DFT results

At the DFT (PBE) level, Cd₂SeTe (R3m) (under biaxial strain of -2% in the (0001) plane) shows a V/N of 32.1 A^3/atom.

At the DFT (PBE) level, AuAg (Fd3̄m) shows a V/N of 17.8 A^3/atom.

In experiments on FePt (P4/mmm), the volume is 13.80 Å³/atom (diffraction). At the PET-OMat-S (machine-learned potential) level, L10 iron platinum shows a V/N of 14.0 A^3/atom.

At the DFT-LDA level, Ge₃Sn (P4̄m2) (under biaxial strain of -1% in the (100) plane) shows a V/N of 25.0 A^3/atom.

According to SevenNet-0 (machine-learned potential), sodium lanthanum titanate (I4̄2m) (-1.5% uniaxial deformation along [001]) has a V/N of 11.7 A^3/atom.

At the DFT (PBEsol) level, K₂PdH₄ (I4/mmm) shows a V/N of 18.2 A^3/atom.

At the PBE+D3(BJ) level, CuAuClI (Pmm2) shows a V/N of 23.7 A^3/atom.

According to DFT (PBEsol), HfZrS₂Se₂ (P1) (P1 ordered phase, 50% dissimilar pairs) has a V/N of 29.9 A^3/atom.

At the rev-vdW-DF2 level, In₂Al₂N₃Sb (P3m1) shows a V/N of 16.7 A^3/atom.

In experiments on MnGeO3 (Pbca) at ambient pressure, the volume is 12.20 Å³/atom (diffraction). According to rigid-ion Morse (force field), MnGeO3 (R3c) (at 2.5 GPa) (remark: not the ground state; doubtful) has a V/N of 9.8 A^3/atom.

According to r2SCAN+D3(BJ), LiAsI₄ (C2/m) has a V/N of 33.4 A^3/atom.

At the DFT (PBE) level, HfTi₃O₈ (Cm) (under biaxial strain of -0.75% in the (001) plane) shows a V/N of 12.8 A^3/atom.